Within r2SCAN meta-GGA, silver niobium oxide (AgNbO3) in Cmcm is found to have a formation energy from the elements of -2.07 eV per atom.
Within r2SCAN+rVV10, MgCuO2 in C2/m is found to have a formation energy from the elements of -1.87 eV per atom.
GaInAg2O4 in C2/m was studied in r2SCAN meta-GGA, where its formation energy from the elements equals -1.30 eV per atom.
Ga3PdHg8Cu4S16 in I-4 was studied in r2SCAN meta-GGA, where its formation energy from the elements equals -0.38 eV per atom.
Gd8MnAl7O24 in P-1 was studied in r2SCAN meta-GGA, where its formation energy from the elements equals -3.49 eV per atom.
Within r2SCAN+U+rVV10, Cr8Mg3BiF48 in P1 is found to have a formation energy from the elements of -2.56 eV per atom.
Within r2SCAN meta-GGA, CuBaTe2 in P2_1/c is found to have a formation energy from the elements of -1.01 eV per atom.
V4TlO10 in C2/m was studied in r2SCAN+U, where its formation energy from the elements equals -2.23 eV per atom.
NbTi2C2 in C2/c was studied in GGA-PBEsol, where its formation energy from the elements equals -0.74 eV per atom.
Zr5Sn3Se in P63/mcm was studied in r2SCAN meta-GGA, where its formation energy from the elements equals -0.89 eV per atom.
Sr3Si2 in P4_32_12 was studied in r2SCAN meta-GGA, where its formation energy from the elements equals -0.46 eV per atom.
Within r2SCAN meta-GGA, V5ZrC6 in C2/m is found to have a formation energy from the elements of -0.52 eV per atom.
W7Sr24PO48 in P-1 was studied in r2SCANh, where its formation energy from the elements equals -2.94 eV per atom.
Within r2SCAN meta-GGA, lithium metagermanate (Li2GeO3) in Cmc2_1 is found to have a formation energy from the elements of -2.13 eV per atom.
Within r2SCAN meta-GGA, NiPb in P63/mmc is found to have a formation energy from the elements of 0.07 eV per atom.
Cd4TeSe3 in I-42m was studied in r2SCAN meta-GGA, where its formation energy from the elements equals -0.71 eV per atom.
Within DFT-LDA, Ta5Al3C in P63/mcm is found to have a formation energy from the elements of -0.36 eV per atom.
Within r2SCAN meta-GGA, Zn7CdSe8 in F-43m is found to have a formation energy from the elements of -0.83 eV per atom.
GaMoTiC in P-3m1 was studied in r2SCAN meta-GGA, where its formation energy from the elements equals -0.52 eV per atom.
Within r2SCAN+rVV10, β-lithium metatitanate in C2/c is found to have a formation energy from the elements of -2.93 eV per atom. When it is measured, the formation enthalpy is -1671 kJ/mol, or -2.886 eV/atom (298.15 K, National Bureau of Standards selected value).
Within r2SCANh, VTi15S32 in C2/m is found to have a formation energy from the elements of -1.49 eV per atom.
D8m pentatungsten trisilicide was studied in r2SCAN+rVV10, where its formation energy from the elements equals -0.17 eV per atom. Measurements on it find a formation enthalpy of -195 kJ/mol, or -0.252 eV/atom (tetragonal, 298 K).
La2Sn5 in Cmmm was studied in r2SCAN meta-GGA, where its formation energy from the elements equals -0.64 eV per atom.
Li3Be2GeBi in P-4m2 (NM calculation) was studied in r2SCAN meta-GGA, where its formation energy from the elements equals -0.11 eV per atom.